{"formula": "epsilon-Ti2N", "sg": "P42/mnm", "case": "(211) surface", "xc": "DFT-r2SCAN", "work function [eV]": 3.36}
{"formula": "CoSn-type PtTl", "xc": "r2SCAN+rVV10", "density [g/cm³]": 15.42, "energy above competing phases [meV/atom]": 22, "cohesive energy [eV/atom]": 4.39, "states at Fermi level [per eV per atom]": 0.26}
{"formula": "YIrSn2 intermetallic", "sg": "Cmcm, orthorhombic", "xc": "rev-vdW-DF2", "theoretical band gap [eV]": 0.00}
{"formula": "Cu12Hg5BeSn6Se18S6", "sg": "P1, triclinic", "xc": "HSEsol", "theoretical band gap [eV]": 0.56}
{"formula": "ordered Sn0.5Ge0.5F4", "sg": "C2/m, monoclinic", "xc": "DFT-r2SCAN", "density [g/cm³]": 4.33, "energy above competing phases [meV/atom]": 9, "cohesive energy [eV/atom]": 3.98}
{"formula": "YFe4Pt2 intermetallic", "sg": "P42/mnm, tetragonal", "xc": "DFT-r2SCAN", "largest atomic moment [μB]": 3.07, "magnetisation [T]": 1.27, "size of the spin polarisation at Fermi level [%]": 19, "lead of parallel spins over the best other order [meV per magnetic atom]": 119}
{"formula": "Ga2TeSe", "sg": "P63mc", "xc": "DFT-HSE06", "theoretical band gap [eV]": 1.24, "measured": "GaTe0.5Se0.5 (alloy, monoclinic, C2/m): band gap 1.8 eV (nanostructure, photoluminescence)"}
{"formula": "Li3Bi intermetallic", "sg": "Pm-3m, cubic", "xc": "DFT-HSE06", "theoretical band gap [eV]": 1.84, "measured": "Li3Bi (Fm-3m): band gap 0.7 eV (thermal gap)"}
{"formula": "CdHfO3 (cadmium hafnium oxide)", "sg": "R3c, rhombohedral", "xc": "DFT-r2SCAN", "volume [Å³ per atom]": 12.8}
{"formula": "Ba3PtAu2Al9 intermetallic", "sg": "P4/nmm, tetragonal", "xc": "DFT-r2SCAN", "net magnetic moment [μB per atom]": 0.00}
{"formula": "ThMo6S8", "sg": "R-3", "xc": "DFT-r2SCAN", "net magnetic moment [μB per atom]": 0.00}
{"formula": "GdYGaHf3N3", "sg": "C2/m, monoclinic", "case": "(20-1)-oriented surface", "xc": "DFT-r2SCAN", "surface energy [J/m²]": 1.95}
{"formula": "BaTiO3 (barium titanium oxide)", "sg": "Pnma, orthorhombic", "xc": "DFT-HSE06", "theoretical least direct gap [eV]": 4.41, "measured": "BaTiO3 (P4mm): smallest direct gap 3.05 eV (298 K, optical absorption)"}
{"formula": "ordered Na0.875Li0.125", "sg": "Fm-3m, cubic", "case": "v_{Li}⁰", "xc": "r2SCAN with the RPA's correction", "energy of a vacancy of the most electronegative element with the RPA's correction [eV]": 0.41}
{"formula": "Sc4Ta3C7 (scandium tantalum carbide)", "sg": "R-3m, rhombohedral", "xc": "DFT-PBEsol", "shear modulus [GPa]": 165, "Young's modulus [GPa]": 401}
{"formula": "CaAl2S4 (calcium aluminum sulfide)", "sg": "R-3m, rhombohedral", "xc": "rev-vdW-DF2", "density [g/cm³]": 2.37, "energy above competing phases [meV/atom]": 109}